First-principles data

We ran CHGNet 0.3.0 (machine-learned potential) on InNaO (P4/mmm) (-0.75% biaxial strain in the (001) plane) and found that its volume is 17.4 Å^3/atom. We ran PBE on H<sub>6</sub>InO<sub>6</sub>Y (P-6) and found that its volume is 9.1 Å^3/atom. Experimentally, PbS (Fm-3m) has a volume of 25.86 Å³/atom (120 K, diffraction). When galena (PbS) (Fm-3m) is calculated with rev-vdW-DF2, the volume is 26.5 Å^3/atom. Measurements on unstrained LiAlO2 (P41212) find a volume of 10.43 Å³/atom (345 K, diffraction). We ran PET-MAD-S 1.6 (machine-learned potential) on α-lithium aluminate (R-3m) (+2.4% biaxial strain in the (0001) plane) and found that its volume is 8.3 Å^3/atom. As measured, unstrained NiSi (Pnma) has a volume of 12.15 Å³/atom (diffraction). When MnP-type NiSi (Pnma) (+1% biaxial strain in the (001) plane) is calculated with PET-OMat-S (machine-learned potential), the volume is 12.2 Å^3/atom. When AgMn (R-3m) is calculated with PET-OMat-S (machine-learned potential) (remark: not the ground state), the volume is 16.6 Å^3/atom. When Co<sub>3</sub>GeIrSi<sub>3</sub> (R3) (+3% uniaxial strain along [11-20]) is calculated with SevenNet-0 (machine-learned potential), the volume is 12.1 Å^3/atom. We ran PET-OMat-S (machine-learned potential) on WTeMoO9 (P-3m1) (P-3m1 order with 100% unlike pairs) and found that its volume is 14.0 Å^3/atom.